First-principles data

DFT-LDA predicts that Cd5S2Se2Te [I-4m2] (+1.5% biaxial strain in the (100) plane) has a volume of 27 Å³ per atom. optB88-vdW gives SnPtS3Se [P3m1] a volume of 22 Å³ per atom. r2SCAN meta-GGA predicts that silver orthothiophosphate [#31] (+1.2% biaxial strain in the (001) plane) has a volume of 22 Å³ per atom. Experimentally, unstrained Ag3PS4 (Pmn21) has a volume of 21.32 Å³/atom (diffraction). r2SCAN meta-GGA predicts that fcc cobalt metal has a volume of 11 Å³ per atom. Experiment gives Co (Fm-3m) a volume of 11.13 Å³/atom (291 K, diffraction).